Computed values

Compound & Space group & System & experimental value & Functional & Result \\
\hline
Al₃As₂Ga₃P₄ & P3m1, No. 156 & - & - & r2SCAN meta-GGA & unit cell dimension a 3.913 Å; cell length c 19.17 Å; density 3.684 g/cc; average nearest-neighbor distance ⟨dNN⟩ 2.380 Å \\
LiCaIrH6 & F-43m & - & - & r2SCAN meta-GGA & volume 10 Å3/atom \\
ordered MgTe₀.₂₅Se₀.₇₅ & P6₃mc, No. 186 & - & - & DFT (PBEsol) & CBM effective mass 0.18 m_e \\
CuAu-ordered copper indium selenide & - & +3% equibiaxial strain in (001) & unstrained CuInSe2 (I-42d): volume = 24.30 Å³/atom (293 K, diffraction) & rSCAN & volume 25 Å3/atom \\